Simulation summary

Q: What does r2SCAN+D3(BJ) give for ZrSe3 (Cmcm) (at 2 GPa)?
A: The theoretical lowest direct band-gap energy E<sub>dir</sub> is 0.621 eV.

Q: What does HSE06 give for Sb<sub>2</sub>Te<sub>3</sub> (R-3c) (-2% uniaxial deformation along [1-100])?
A: The theoretical energy band gap is 0.88 eV.
In the lab, unstrained Sb2Te3 (tetradymite, R-3m) shows a band gap of 0.3 eV (298 K).

Q: What does LDA give for Ga<sub>4</sub>Mn (Im-3m) (remark: not the ground state)?
A: The average DOS within approximately ±0.2 eV of the Fermi level is 0.602 states/eV per atom, the spin polarization ratio near the Fermi energy is 16.02 % and the maximum local spin moment is 0.223 Bohr magnetons.
Experimentally, Ga4Mn (Im-3m) has an ordered moment of 0.8 μB (for Mn, at 1.5 K, by neutron powder diffraction, on a polycrystal).

Q: What does vdW-DF-cx give for HfSn2S6 (C2/m) (remark: doubtful: it includes the strain energy of another functional's geometry)?
A: The E<sub>f</sub> is -1.01 eV per atom.

Task: estimate the r²SCAN result for ZrTaPt8 (Cmmm).
Answer: mass density 19.06 g/cc, mean nearest-neighbour distance 2.804 Å, lattice parameter a 3.981 Å, lattice constant b 20.15 Å, lattice parameter c 3.981 Å and mean Pt-site bond distance (CN = 12) 2.830 Å

Q: What does PBEsol give for beta-cristobalite O<sub>2</sub>Si (I-42d)?
A: The volume per atom is 15.3 Å3/atom.
When O2Si (P3221) is measured, the volume is 12.57 Å³/atom (diffraction).

Task: estimate the r²SCAN result for Ni4Cu5 (I4/mmm).
Answer: lattice parameter a 7.465 Å, lattice parameter c 3.546 Å, mass density 9.286 g/cc and mean nearest-neighbour distance 2.446 Å

Q: What does SevenNet-l3i5 (machine-learned potential) give for CoPtNi4Si6 (Pmm2)?
A: The E<sub>f</sub> is -0.50 eV per atom.

Q: What does r²SCAN give for BaBiFSe<sub>2</sub> (P4/nmm) (+1% uniaxial deformation along [110])?
A: The total energy per atom referenced to zero strain is 0.638 meV per atom and the uniaxial stress (tension positive) is 0.816 GPa.

Task: estimate the rev-vdW-DF2 result for VSnS2Se2 (Pm) (+4.5% biaxial strain in the (100) plane, other dimensions held).
Answer: net magnetization 0.09 μB/atom

Q: What does PBEsol give for Ag<sub>2</sub>Al<sub>2</sub>STe<sub>3</sub> (P1) (P1-type order, 50% pairs of dissimilar atoms)?
A: The volume per atom is 27.2 Å3/atom.

Task: estimate the r2SCAN+rVV10 result for ClGeH<sub>3</sub> (Cmc2<sub>1</sub>) (remark: doubtful).
Answer: hole eff. mass (directional harmonic avg.) 1.604 mₑ